Calculated properties

D023 zirconium trialuminide in I4/mmm was studied in r2SCAN+D3, where its a-axis lattice constant equals 3.979 angstrom and its c-axis lattice parameter equals 17.126 angstrom. As measured, it has a = 4.01, c = 17.3 Å (D0_23). L21 Co2GeMn was studied in BEEF-vdW, where its a-axis lattice constant equals 5.754 angstrom. As measured, it has a = 5.748 Å (300 K, synchrotron anomalous X-ray powder diffraction). Within vdW-DF3-opt2, alpha-sodium tetraborate is found to have an average volume per atom of 11.2 Å³/atom. When Na2B4O7 (P-1) is measured, the volume is 10.13 Å³/atom (diffraction). FeAl2O4 in Fd-3m was studied in r2SCAN+D4, where its bulk modulus B_0 equals 211 GPa. As measured, it has a bulk modulus of 193.9 GPa (normal spinel, literature compression study). ThOTe in P4/nmm (on the r2SCAN structure) was studied in LC-ωPBE (remark: it relaxed far from the starting structure), where its calculated direct band gap equals 5.71 eV. Experiment gives it an optical gap of 1.45 eV (at an unstated temperature, by optical absorption, on a single crystal). Within B3LYP, InSb2Se4Br in C2/m (on the r2SCAN+rVV10 structure) (remark: it relaxed far from the starting structure) is found to have a calculated band gap of 1.97 eV. Experiment gives InSb2Se4Br (C2/m) a band gap of 1.35 eV (UV-vis diffuse reflectance). Within SCAN, lithium tetraborate (Li2B4O7) in I41cd is found to have an average volume per atom of 8.9 Å³/atom. As measured, it has a volume of 8.85 Å³/atom (diffraction). Within r2SCAN0, calcium metavanadate (CaV2O6) in C2/m is found to have a static dielectric constant of 9.9. In the lab, it shows a static permittivity of 10.2 (monoclinic, ceramic, microwave frequency, 95.5% dense). B3Ba5FO9 in Pnma (r2SCAN-optimized structure) was studied in B3LYP, where its calculated direct band gap equals 6.04 eV. In experiments on B3Ba5FO9 (Pnma), the optical gap is 5.42 eV (orthorhombic, Sr5(BO3)3F type, single crystal, 80 K, optical absorption). body-centered cubic vanadium was studied in vdW-DF2, where its longitudinal acoustic velocity (v_L) equals 5.71 km/s, its S-wave velocity V_S equals 1.88 km/s and its Θ_D equals 250 K. In the lab, V (Im-3m) shows a longitudinal speed of sound of 6 km/s (polycrystal, 293 K), a transverse speed of sound of 2.8 km/s (isotropic average of ultrasonic elastic constants of Katahara et al.) and a Debye temperature of 390 K (bcc, 298 K, calorimetric). Within AM05, Ba2CuTeO6 in C2/m is found to have a calculated direct band gap of 0.66 eV. beta-silicon carbide was studied in BLYP, where its static dielectric constant equals 10.2. When SiC (F-43m) is measured, the static permittivity is 9.7 (3C, 298 K). delafossite CuGaO2 in R-3m was studied in BEEF-vdW, where its a-axis lattice constant equals 3.037 angstrom and its c-axis lattice parameter equals 17.419 angstrom. Experimentally, CuGaO2 (R-3m) has a = 2.977, c = 17.171 Å (delafossite). Within GGA-PBEsol, Pb5(PO4)3Cl in P63/m (remark: of the electrons alone, at long wavelengths) is found to have a real part of the refractive index of 2.12 and a refractive index anisotropy (Δn) of 0.00228. Experimentally, it has a refractive index of 2.05 (pyromorphite, single crystal, at 589 nm) and a size of the birefringence of 0.011 (pyromorphite, at 589 nm). CdSb-type zinc monoantimonide was studied in B3LYP, where its calculated direct band gap equals 1.01 eV. Within HSE06 with spin-orbit coupling, AsClHg3S4 in P63mc (r2SCAN-optimized structure) is found to have a calculated direct band gap of 2.72 eV. O6RbScSe2 in P63mc was studied in optB86b-vdW, where its average volume per atom equals 16.4 Å³/atom. In experiments on it, the volume is 16.57 Å³/atom (298 K, diffraction). Within vdW-DF2, chalcopyrite zinc tin arsenide is found to have a longitudinal acoustic velocity (v_L) of 3.93 km/s, a S-wave velocity V_S of 2.29 km/s and a Θ_D of 244 K. In the lab, ZnSnAs2 (I-42d) shows a transverse speed of sound of 2.49 km/s and a Debye temperature of 271 K (chalcopyrite, calorimetric, 0 K value, low-temperature specific heat). Within r2SCAN-L, Cs2Sb in Pnma is found to have an average volume per atom of 49.5 Å³/atom. In the lab, it shows a volume of 46.27 Å³/atom (diffraction). MnPd in Pm-3m was studied in r²SCAN, where its average volume per atom equals 14.7 Å³/atom. In experiments on it, the volume is 15.63 Å³/atom (diffraction). Within HSE06+D3, C16 NiZr2 is found to have a m_spin(Ni) of 0.00 Bohr magnetons. Within vdW-DF2, hexagonal GaInO3 in P63/mmc is found to have an a-axis lattice constant of 3.421 angstrom and a c-axis lattice parameter of 12.442 angstrom. Experiment gives it a = 3.31, c = 12.039 Å (diffraction). Within LDA, hydrogen trititanate (Ti3O5(OH)2) in C2/m is found to have a formation enthalpy of -2.79 eV/atom. Within r2SCAN0, monoclinic chromium(II) sulfide is found to have an a-axis lattice constant of 3.914 angstrom, a unit-cell edge length b of 5.942 angstrom, a c-axis lattice parameter of 6.219 angstrom and a β angle of 103.41 degrees. B2 AgY was studied in GGA-PBE, where its formation enthalpy equals -0.35 eV/atom. When it is measured, the formation enthalpy is -53.6 kJ/mol. delta-hafnium nitride was studied in B3LYP, where its bulk modulus B_0 equals 270 GPa. As measured, HfN (Fm-3m) has a bulk modulus of 306 GPa (rock salt). GaV4S8 in F-43m was studied in PBE+U, where its magnetization M equals 0.54 μB per atom. When it is measured, the saturation moment per atom is 0.062 μB. tungsten oxytetrafluoride (WOF4) in P-1 was studied in optB86b-vdW, where its a-axis lattice constant equals 5.067 angstrom, its unit-cell edge length b equals 8.641 angstrom, its c-axis lattice parameter equals 8.669 angstrom, its α equals 112.50 degrees, its β angle equals 93.76 degrees and its unit-cell parameter γ equals 93.92 degrees. Within HSE, zircon-type ScPO4 in I41/amd is found to have a calculated direct band gap of 6.99 eV. cubic Cs2F6KMn was studied in PBE0, where its calculated direct band gap equals 4.51 eV. barium hexaboride (BaB6) in Pm-3m was studied in revTPSS, where its stiffness matrix element C33 equals 396 GPa, its stiffness matrix element C44 equals 112 GPa and its stiffness matrix element C66 equals 112 GPa. Within vdW-DF3-opt2, Bi2O5Sr2 in Pnma is found to have a calculated direct band gap of 2.29 eV.